Simulation summary

| Crystal | Symmetry | Case | Theory | Remark | Result | experiment |
|---|---|---|---|---|---|---|
| monoclinic NaFeO2 (sodium ferrite) | C2/m, No. 12 | - | PBE | doubtful: the gap is so narrow that the bands may be crossed or inverted | calculated band gap 0.02 eV | - |
| orthorhombic GeNa2O2 | P212121, No. 19 | - | r2SCAN | - | calculated band gap 3.08 eV | - |
| D023 InPd3 | - | - | PBE | doubtful | density of states within about 0.2 eV of the Fermi level 0.344 states/eV per atom | - |
| monoclinic ordered Sn1.5GeSi0.5N4 | C2/m, No. 12 | - | PET-OMat-S (machine-learned potential) | - | lowest optical phonon at the zone centre (negative if imaginary) 128.6 cm⁻¹ | - |
| tetragonal CuTi | P4/nmm, No. 129 | -4.5% (001) biaxial strain, out-of-plane dimension fixed | EAM (force field) | without LO-TO splitting | highest zone-center phonon 316 cm⁻¹ | - |
| Mn2SiTeO7 | Cm | -2.4% biaxial strain in the (001) plane | PET-OMat-S (machine-learned potential) | - | volume 12.2 Å³ per atom | - |
| monoclinic LiNbSe3 | C2/m, No. 12 | - | PET-MAD-S 1.6 (machine-learned potential) | - | volume 22.7 Å³ per atom | - |
| rhombohedral AlN2W | R-3m, No. 166 | - | PET-MAD-S 1.6 (machine-learned potential) | - | volume 9.1 Å³ per atom | - |
| Ba2VIrO6 | Fm-3m | - | PBE+U | - | volume 12.9 Å³ per atom | - |
| Au2CuIn | P3m1 | - | SevenNet-l3i5 (machine-learned potential) | - | volume 18.1 Å³ per atom | - |
| monoclinic ordered Hf0.5Zr0.5Si0.75Ge0.25 | Pm, No. 6 | under biaxial strain of -1.2% in the (001) plane | SCAN | - | density of states within about 0.2 eV of the Fermi level 0.246 states/eV per atom | - |
| Zn3GeO4 | Cm | at 8 GPa | HSE06 | - | calculated band gap 1.15 eV | - |
| trigonal Ag5Cr2O6 | P-31m, No. 162 | - | PBE+U | - | largest spin moment on one atom 2.860 μB | - |
| tetragonal ordered Hf0.75Ti0.25O2 | P-4m2, No. 115 | - | PBE | - | volume 11.0 Å³ per atom | - |
| TiMo2SnS8 | C2/m | - | PBEsol | - | volume 19.5 Å³ per atom | - |
| cubic Cd7Pd3 | Im-3m, No. 229 | - | PET-OMat-S (machine-learned potential) | without LO-TO splitting | highest zone-center phonon 181 cm⁻¹ | - |
| PbPdCo2O4 | P2/m | - | PET-MAD-S 1.6 (machine-learned potential) | without LO-TO splitting | highest zone-center phonon 624 cm⁻¹ | - |
| antiperovskite InLa3O | - | - | MACE-MPA-0 (machine-learned potential) | without LO-TO splitting | highest zone-center phonon 243 cm⁻¹ | - |
| trigonal I4PbZn | P3m1, No. 156 | - | PET-OMat-S+D3(BJ) (machine-learned potential) | - | bulk modulus 16 GPa | - |
| GeSi4C5 | Cm | at 8 GPa | PBE | - | calculated smallest direct gap 1.980 eV | - |
| tetragonal ordered GeS0.5Se0.5 | P4/mmm, No. 123 | - | LDA | - | shear modulus (Hill average) 53.12 GPa; Young's modulus (Hill average) 128.3 GPa; elastic constant C11 141.0 GPa; elastic constant C12 70.68 GPa; elastic constant C13 7.82 GPa; elastic constant C33 205.0 GPa | - |
| monoclinic Al2BInN4 | Pm, No. 6 | cell parameters taken from GaAl2BN4 | PBE | - | mean distance to the nearest neighbour 1.718 Å; mean distance from the In site to its 4 nearest neighbours 2.030 Å | - |
| bct tin | I4/mmm, No. 139 | - | WC+SOC | - | density of states within about 0.4 eV of the Fermi level 0.546 states/eV per atom | - |
| orthorhombic AsO6Pb2Ta | Amm2, No. 38 | cell parameters taken from Pb2SbTaO6 | PBEsol | - | hole mass (harmonic mean over directions) 0.533 m_e | - |
| orthorhombic ordered Hf0.5Ti0.5O2 | Pmn21, No. 31 | -1.5% [010] uniaxial strain | PBEsol | - | longest distance from Hf to its first shell of neighbours 2.086 Å; mean transverse strain 0.627 % | - |
| orthorhombic CoFe | Cmmm, No. 65 | +4.5% [100] uniaxial strain | PET-OMat-S (machine-learned potential) | - | volume 11.5 Å³ per atom | unstrained CoFe (Pm-3m): volume 11.66 Å³/atom (diffraction) |
| Hf6FeTeS | P-6 | - | PET-OMat-S (machine-learned potential) | - | volume 19.3 Å³ per atom | - |
| zinc-blende cadmium sulphide | - | at a pressure of 8 GPa | PBE0 | - | calculated band gap 2.86 eV | CdS (sphalerite, F-43m) at ambient pressure: band gap 2.42 eV (298 K) |
| hexagonal TiS (titanium monosulfide) | P-6m2, No. 187 | - | r2SCAN | doubtful | density of states within about 0.2 eV of the Fermi level 0.152 states/eV per atom | - |
| tetragonal BaSe3 (barium triselenide) | P-421m, No. 113 | under biaxial strain of +1.5% in the (001) plane | HSE06@PBE | - | calculated smallest direct gap 1.894 eV | unstrained BaSe3 (P-421m): smallest direct gap 1.7 eV (powder, optical absorption edge) |
| B2 AlRu | Pm-3m | - | LDA | - | volume 12.9 Å³ per atom | volume 13.39 Å³/atom (diffraction) |
| trigonal ordered GaSe0.75S0.25 | P3m1, No. 156 | under biaxial strain of -2% in the (0001) plane | PBE+D3(BJ) | - | strain normal to the (0001) plane 1.239 % | - |